La₂Fe₂O₃S₂ (I4/mmm) (uniaxial strain ε = +2.4% along [110]) was studied in v2-sregTM, where its calculated band-gap energy equals 0.0 eV.

CuClI (P1) (P1 order with 62% unlike pairs) was studied in r2SCAN meta-GGA, where its calculated band-gap energy equals 0.0 eV.

TaNbIr6 (P-6m2) was studied in vdW-DF-C09, where its calculated band-gap energy equals 0.0 eV.

Experimentally, unstrained PtS (P42/mmc) has an optical gap of 0.8 eV (298 K). Within r2SCAN meta-GGA, PtS (P42/mmc) (+1.5% biaxial strain in the (001) plane, other dimensions held) is found to have a calculated band-gap energy of 0.6 eV.

chromium molybdenum manganese oxide (Cr₂MoMnO₈) (Cm) was studied in r2SCAN meta-GGA, where its calculated band-gap energy equals 0.0 eV.

the Rh-Ni-Ag compound Rh₄NiAg₅ (P3m1) was studied in r2SCAN+rVV10, where its calculated band-gap energy equals 0.0 eV.

scandium zinc antimonide (Sc₂ZnSb₄) (P4̄m2) (-0.8% biaxial strain parallel to (001)) was studied in r2SCAN meta-GGA, where its calculated band-gap energy equals 0.0 eV.

Within evGW0@r2SCAN, zinc aluminate (ZnAl₂O₄) (Cmcm) is found to have a calculated band-gap energy of 6.5 eV.

Within HSE06 hybrid DFT, CaTlInPbCl₆ (R3) (using the CaTlInPbBr₆ cell parameters) is found to have a calculated band-gap energy of 4.3 eV.

Rb₃ClBr₂ (P3̄m1) (using the Cs₃ClBr₂ cell parameters) was studied in HSE06 hybrid DFT, where its calculated band-gap energy equals 5.1 eV.

Within DFT-LDA, the V-Mo-Ir compound V₄Mo₃Ir (P4/mmm) is found to have a calculated band-gap energy of 0.0 eV.

Experimentally, unstrained PdTe2 (P-3m1) has a band gap of 0 eV (a metal, no gap). Within r2SCAN+SOC, palladium ditelluride (PdTe₂) (P3̄m1) (shear strain of +2.25% between the [0001] and [11̄00] directions) is found to have a calculated band-gap energy of 0.0 eV.

Within PBEsol+DMFT, vanadium tantalum cobalt silicide (VTaCoSi₂) (I4̄m2) (using the ZrTaCoSi₂ cell parameters) is found to have a calculated band-gap energy of 0.0 eV.

Within HSE06+D3, CCl₃F₃Si (C2/m) is found to have a calculated band-gap energy of 7.9 eV.

Within rev-vdW-DF2, In₄Ga₂Te₃Se₃ (P3m1) (remark: doubtful: the gap is so narrow that the bands may be crossed or inverted) is found to have a calculated band-gap energy of 0.0 eV.

2H delafossite copper(I) aluminate (+1% biaxial strain parallel to (101̄0)) was studied in HSE06 hybrid DFT, where its calculated band-gap energy equals 3.4 eV.